First-principles data

- spinel cadmium thioaluminate: hybrid DFT (HSE06) theoretical energy band gap 3.54 eV; vs experiment: CdAl2S4 (I-4): optical gap = 3.94 eV (assuming a direct transition, at 85 K, from optical transmittance and reflectance, on a single crystal)